* Ni1 Pd1 Pt6 Si8 (space group Pm, monoclinic): MACE-MPA-0 (machine-learned potential) bulk modulus 180 GPa
* EuZn2P2 (space group P-3m1), (11-20) surface, 6.0 Å film: PBEsol largest local spin magnetic moment μ_spin 6.758 μB
* Pd (space group Fm-3m, cubic), (111) face, 13.7 Å thick film: r2SCAN vacuum work function 5.24 eV [experiment: work function 5.67 eV ((111) face, from a review of measurements)]
* Si4 Ta1 Ti3 (space group Pmmm, orthorhombic), niobium substitutional on tantalum, 1/4 substitution: PBEsol density of electronic states g(E) within roughly 0.4 eV on either side of the Fermi level 0.589 states/eV per atom
* H2 Mg4 O5 (space group P-3m1, trigonal), isolated sheet, layer number N = 1: LDA valence band maximum below the vacuum level 3.84 eV
* trigonal Se, substitutional bismuth, doped at 1 in 27, biaxially strained by +1.6% in the (0001) plane: LDA (remark: doubtful) net spin magnetisation per cell 0.161 μB, largest local spin magnetic moment μ_spin 0.041 μB
* zincblende SnC, boron substitutional on carbon, 1/16 substitution: PBEsol cell length a 5.046 Å, mean distance between the dopant and its 4 nearest neighbours 2.204 Å, atomic volume change ΔΩ/Ω0 0.883 %
* Fe1 Ni1 P4 (space group P2/m, monoclinic), (110) face, 7.5 Å thick film: PBEsol (remark: doubtful) surface energy 1.12 J/m^2
* CdZnSe2 (space group R3m), (11-20) surface, 10.3 Å film: PBEsol calculated smallest direct gap 1.437 eV [experiment: bulk CdZnSe2 (alloy, F-43m): band gap 2.1 eV (experimental value quoted from Adachi's 2009 compilation)]
* Co1 Ni2 Si6 (space group Immm, orthorhombic), (100) face, 7.5 Å thick film: LDA surface energy 1.71 J/m^2
* Cr1 Hf1 N3 Ti1 (space group I4mm, tetragonal), (110) face, 8.6 Å thick film: LDA density of electronic states g(E) within roughly 0.2 eV on either side of the Fermi level 0.270 states/eV per atom, spin polarization ratio near the Fermi energy -16.89 %, largest local spin magnetic moment μ_spin 3.027 μB
* Bi1 Sb1 Se1 Te2, isolated sheet: revTPSS (remark: doubtful: it includes the strain energy of another functional's geometry) formation enthalpy -0.22 eV/atom
* Ag3 Br1 Cl2 (space group Immm, orthorhombic), (100) face, 4.0 Å thick film: PBE surface energy 0.07 J/m^2
* Fe1 S2 Se2 Ti2 (space group C2/m, monoclinic), (001) face, 15.7 Å thick film: PBEsol (remark: doubtful) density of electronic states g(E) within roughly 0.2 eV on either side of the Fermi level 0.528 states/eV per atom
* Ge7 Si6 Sn1 (space group Cm, monoclinic), neutral interstitial lithium atom, 42-atom cell, μi = μi(pure element): PBE E_f 0.13 eV
* O5 Ta2 (space group Pmmn, orthorhombic), (010) face, 13.1 Å thick film: PBE surface energy 0.63 J/m^2
* rutile SnO2 (space group P4_2/mnm, tetragonal): HSEsol calculated E_gap 2.67 eV [experiment: band gap 3.5 eV (approximate)]
* O4 Ta1 Zr1 (space group I4_1md, tetragonal): SevenNet-0 (machine-learned potential) average volume per atom 12.7 Å³/atom
* Ir3 O8 Ru1 (space group Cmmm, orthorhombic), neutral vacancy on the oxygen sublattice (site 2 of 3), 24-atom cell, μi = μi(pure element): PBE E_f 3.32 eV
* HfZrO4 (space group P-421m), (001) surface, 12.9 Å film: HSE06@PBE calculated E_gap 5.52 eV
* BaPtSi3 (space group I4mm), neutral Ba vacancy, 25-atom cell: r2SCAN avg. 1NN radial relaxation around the defect (+ outward, − inward) -0.138 Å, maximum displacement of a host atom from its unrelaxed position 0.319 Å
* Mo1 Ta1 W1 (space group Fmm2, orthorhombic), (100) face, 4.7 Å thick film: PBE surface energy 3.65 J/m^2
* Al1 Cl1 O1 (space group Pmmn, orthorhombic), isolated sheet, 3 monolayers: PBE+D3(BJ) cleaving energy 0.24 J/m^2
* CoNiSi4 (space group Pmmn), Mn substituting for Co, 1 in 4: PBE density of electronic states g(E) within roughly 0.4 eV on either side of the Fermi level 0.311 states/eV per atom
* Al1 Ga6 In1 N8 (space group Cm, monoclinic): PBEsol electron band mass 0.17 m_0
* Pt2 S1 Se3 (space group P3m1, trigonal), neutral vacancy on the sulfur sublattice, 24-atom host supercell: PBE+D3(BJ) avg. 1NN radial relaxation around the defect (+ outward, − inward) 0.044 Å, maximum displacement of a host atom from its unrelaxed position 0.163 Å
* Al1 In4 Sb5 (space group Cm, monoclinic), neutral vacancy on the indium sublattice (site 1 of 4), 30-atom host supercell: PBEsol (remark: doubtful: the moment doesn't fit the electron count, so bands are partly filled on this k-mesh) net spin magnetisation per cell 0.897 μB, largest local spin magnetic moment μ_spin 0.051 μB
* WSiC2 (space group P63mc), (11-20) surface, 6.2 Å film: PBEsol surface energy 2.14 J/m^2
* Cl5 K1 Na4 (space group Immm, orthorhombic), neutral interstitial hydrogen atom, 30-atom cell, μi = μi(pure element): PBEsol E_f 2.32 eV
* FePd2Ni4 (space group C2/m), (100) surface, 4.2 Å film: PBEsol density of electronic states g(E) within roughly 0.2 eV on either side of the Fermi level 1.592 states/eV per atom, spin polarization ratio near the Fermi energy -79.50 %, largest local spin magnetic moment μ_spin 2.991 μB
* Ag1 Al3 (space group R-3m, rhombohedral): PET-OMat-S (machine-learned potential) formation enthalpy -0.03 eV/atom
* PbSi2Ge3 (space group Imm2), (010) surface, 6.1 Å film: PBE density of electronic states g(E) within roughly 0.2 eV on either side of the Fermi level 0.294 states/eV per atom